Computed values

| formula | symmetry | case | theory | remark | result | experiment |
|---|---|---|---|---|---|---|
| cubic SrAgRhH<sub>6</sub> | #216 | - | PET-OMAD-S (machine-learned potential) | - | bulk modulus 55 GPa | - |
| rhombohedral Ga<sub>5</sub>P<sub>4</sub>Sb | #160 | at 6 GPa | GFN1-xTB (tight binding) | - | volume 22.0 Å³/atom | - |
| MgCd3Te4 | Pmm2 | - | HSE06 | - | calculated smallest direct gap 1.921 eV | - |
| orthorhombic CaAuAg | #74 | on the lattice of CaRhAg | LDA | - | density of states within about 0.2 eV of the Fermi level 0.571 states/eV per atom | - |
| hexagonal CaZrB<sub>4</sub> | #191 | - | r2SCAN | - | resistivity times mean free path, ρλ (along c) 19.83 10⁻¹⁶ Ω m² | - |
| cubic NaCaBi | #216 | - | PBEsol | doubtful | static dielectric constant 11.6 | - |
| orthorhombic In<sub>5</sub>Ge | #65 | - | MACE-MPA-0 (machine-learned potential) | doubtful: it relaxed to a cell whose proportions differ from the given one's by over 8% | shear modulus (Hill average) 4.00 GPa; Young's modulus (Hill average) 11.57 GPa; Poisson's ratio (Hill average) 0.447; longitudinal speed of sound in a polycrystal 2.457 km/s; transverse speed of sound in a polycrystal 0.760 km/s; elastic Debye temperature 87.14 K | - |
| alpha-Bi | - | +0.8% biaxial strain in the (11-20) plane | r2SCAN+D4 | - | density of states within about 0.2 eV of the Fermi level 0.080 states/eV per atom | - |
| Ag2ZnTiS4 | I-4 | - | SevenNet-0 (machine-learned potential) | - | elastic constant C44 18.03 GPa; Poisson's ratio (Hill average) 0.375; longitudinal speed of sound in a polycrystal 4.016 km/s; transverse speed of sound in a polycrystal 1.794 km/s; elastic Debye temperature 213.8 K | - |
| SrCaCo4Ge4 | Cmmm | - | PBEsol | - | formation energy -0.49 eV/atom | - |
| monoclinic Na<sub>2</sub>YBiTe<sub>4</sub> | #10 | -1% biaxial strain in the (100) plane | HSE06 | - | calculated band gap 1.98 eV | - |
| C15 ZrCr<sub>2</sub> | - | - | LAK | - | volume 15.6 Å³/atom | volume 15.65 Å³/atom (diffraction) |